First-principles data

r2SCAN meta-GGA predicts that beta-Ge3N4 (space group P63/m) (+3.6% shear strain between [1-100] and [11-20]) has a m_e* of 0.25 mₑ.

DFT (PBEsol) gives Zr3Ru2Cu (space group Cmmm) (on the lattice of Zr3Fe2Cu) a density of states N(E) averaged over approximately E_F ± 0.2 eV of 0.616 states/eV per atom.

PET-MAD-S 1.6 (machine-learned potential) predicts that Pb2SnHgTe4 (space group Cmmm) (remark: without LO-TO splitting) has a highest-frequency Γ mode without LO–TO splitting of 117 cm-1.

LAK predicts that Rb2AuNiF6 (space group Fm-3m) has a density of states N(E) averaged over approximately E_F ± 0.2 eV of 0.174 states/eV per atom, a spin polarization near the Fermi level of 100 % and a maximum local spin moment of 1.532 μ_B.

SCAN+rVV10 predicts that Hf2Ti2MoIr3 (space group I-4m2) (+1% biaxial strain in the (001) plane) (remark: doubtful: the average over energy may be far from the value at the Fermi level itself, and can even change the other way) has a density of states N(E) averaged over approximately E_F ± 0.2 eV of 0.412 states/eV per atom.

r2SCAN meta-GGA gives Co3Al2Si (space group P4/mmm) (spins ferromagnetic) a formation enthalpy of -0.52 eV/atom.

DFT-LDA gives V2MoO8 (space group C2/m) (at 4 GPa) a density of states N(E) averaged over approximately E_F ± 0.4 eV of 0.168 states/eV per atom.

DFT (PBEsol) gives ZnV2O4 (space group R3m) (no spin) a volume per atom of 10.0 Å^3/atom. As measured, ZnV2O4 (Fd-3m) has a volume of 10.62 Å³/atom (diffraction).

DFT (PBEsol) predicts that Fe2RhCo2NiGa2 (space group P-4m2) has a compression modulus of 201 GPa.

Stillinger-Weber (force field) predicts that ordered Cd0.5Hg0.5S0.5Se0.5 (space group P3m1) has a volume per atom of 26.4 Å^3/atom.

B1WC gives InTlF6 (space group P-3) (remark: doubtful: it includes the strain energy of another functional's geometry) a relative energy vs. R-3 ordering of -2.135 meV atom⁻¹.

HSE06+D3(BJ) predicts that C4H5N3O5 (space group P-1) (-3.6% biaxial strain in the (001) plane, other dimensions held) (remark: doubtful) has a m_e* of 5.86 mₑ.

r2SCAN meta-GGA gives La2AlTe (space group R-3m) a volume per atom of 33.8 Å^3/atom.

BEEF-vdW predicts that Cu2CdSnSe3Te (space group Aem2) (remark: doubtful: it includes the strain energy of another functional's geometry) has a relative energy vs. Cm ordering of 0.749 meV atom⁻¹.

SevenNet-l3i5 (machine-learned potential) gives Fe4CoRh (space group F-43m) a volume per atom of 12.0 Å^3/atom.

DFT (PBEsol) predicts that Ag3InSn3Bi (space group Pmm2) has a ρ of 8.918 g cm⁻³, a mean distance to the closest neighbouring atom of 2.948 angstrom, a cell length a of 5.031 angstrom, a cell parameter along the b axis of 7.349 angstrom, a lattice parameter c of 5.055 angstrom and an average distance from the Ag site to its 6 nearest neighbors of 2.940 angstrom.